{"formula": "GaMo4S8", "sg": "F-43m", "xc": "LAK", "magnetization M [μB/atom]": 0.08}
{"formula": "δ-Ni2Si", "xc": "revPBE+D3", "unit-cell parameter a [angstrom]": 4.866, "lattice constant b [angstrom]": 3.686, "unit-cell parameter c [angstrom]": 6.973, "experiment": "a = 4.992 Å (orthorhombic Pnma, Pnma setting, diffraction, on the paper's own axes)"}
{"formula": "pyrochlore Y2Ti2O7", "case": "r2SCAN-optimized structure", "xc": "PBE0", "computed band gap [eV]": 5.25}
{"formula": "rhombohedral PrAlO3", "xc": "B3LYP", "remark": "of the electrons alone, at long wavelengths", "refractive index n": 2.01, "optical birefringence": 0.0219}
{"formula": "infinite-layer LaNiO2", "xc": "HSEsol", "bulk modulus B_0 [GPa]": 170}
{"formula": "Co2MnGe", "sg": "Fm-3m", "xc": "PBE0", "unit-cell parameter a [angstrom]": 5.863, "experiment": "a = 5.743 Å (L21, 298 K)"}
{"formula": "Nd3Ga3Ge2O10S3", "sg": "No. 190", "case": "r2SCAN-optimized structure", "xc": "r2SCANh", "remark": "4f levels left out", "computed band gap [eV]": 4.52}
{"formula": "SiB6", "sg": "Pm-3m", "xc": "r2SCANh", "unit-cell parameter a [angstrom]": 4.122, "experiment": "a = 4.13 Å (diffraction)"}
{"formula": "Fe2P-type Pt2Ge", "xc": "revPBE+D3", "mean atomic volume [Å³ per atom]": 15.0}
{"formula": "CaCu5-type LaNi5", "sg": "P6/mmm", "xc": "r2SCAN+D3", "G_iso [GPa]": 65.8, "E (polycrystalline average) [GPa]": 173, "ν_iso": 0.312, "second-order elastic constant C11 [GPa]": 226, "second-order elastic constant C12 [GPa]": 118, "second-order elastic constant C13 [GPa]": 99.9, "experiment": "shear modulus = 62.34 GPa (polycrystal, 0 K, resonant ultrasound), Young's modulus = 162.8 GPa (0 K, resonant ultrasound), Poisson's ratio = 0.31 (ultrasound), C11 = 190 GPa (hexagonal), C12 = 96.9 GPa (hexagonal), C13 = 84.8 GPa (hexagonal)"}
{"formula": "Cs2CdSn3Se8", "sg": "No. 19", "xc": "r2SCAN+rVV10", "formation energy from the elements [eV/atom]": -0.79}
{"formula": "chalcopyrite CuInS2", "sg": "I-42d", "xc": "r2SCAN", "unit-cell parameter c [angstrom]": 11.119, "experiment": "a = 5.528, c = 11.08 Å (chalcopyrite, 298 K)"}
{"formula": "Fe3Al", "sg": "No. 225", "xc": "LDA", "bulk modulus B_0 [GPa]": 235, "experiment": "bulk modulus = 136 GPa (298 K, isothermal)"}
{"formula": "beta-SeCl4", "xc": "LDA", "formation energy from the elements [eV/atom]": -0.58, "experiment": "formation enthalpy = -188.3 kJ/mol (298 K)"}
{"formula": "rock-salt CaO", "sg": "Fm-3m", "xc": "r2SCAN+D3", "bulk modulus B_0 [GPa]": 121, "experiment": "bulk modulus = 105.9 GPa (rocksalt)"}
{"formula": "Cs2PdSe8", "sg": "I41/acd", "xc": "LDA", "formation energy from the elements [eV/atom]": -0.49}
{"formula": "EuO", "sg": "No. 225", "xc": "revPBE", "G_iso [GPa]": 58.4, "E (polycrystalline average) [GPa]": 143, "ν_iso": 0.228, "second-order elastic constant C11 [GPa]": 174, "second-order elastic constant C12 [GPa]": 44.5, "second-order elastic constant C13 [GPa]": 44.5, "experiment": "C11 = 192 GPa (single crystal, 78 K, ultrasonic velocities), C12 = 42.5 GPa (single crystal, 78 K, ultrasonic velocities)"}
{"formula": "YTe3", "sg": "No. 63", "xc": "r2SCAN+rVV10", "formation energy from the elements [eV/atom]": -1.08}
{"formula": "RbPb2Cl5", "sg": "P21/c", "xc": "revPBE", "formation energy from the elements [eV/atom]": -1.38}
{"formula": "AlSb", "xc": "optB88-vdW", "unit-cell parameter a [angstrom]": 6.215, "experiment": "a = 6.135 Å (zinc blende)"}
{"formula": "YbAgGe", "sg": "No. 189", "xc": "B3LYP", "mean atomic volume [Å³ per atom]": 22.7, "experiment": "volume = 19.81 Å³/atom (diffraction)"}
{"formula": "BaHo2ZnO5", "sg": "No. 62", "xc": "r2SCAN+D3", "formation energy from the elements [eV/atom]": -3.26}
{"formula": "pyrite FeS2", "sg": "Pa-3", "xc": "HSE06+D3", "second-order elastic constant C33 [GPa]": 417, "second-order elastic constant C44 [GPa]": 129, "second-order elastic constant C66 [GPa]": 129, "experiment": "C44 = 106.8 GPa (pyrite, single crystal, 301 K)"}
{"formula": "Fe2BP3O12", "sg": "No. 176", "xc": "PBEsol", "mean atomic volume [Å³ per atom]": 11.6, "experiment": "volume = 11.49 Å³/atom (293 K, diffraction)"}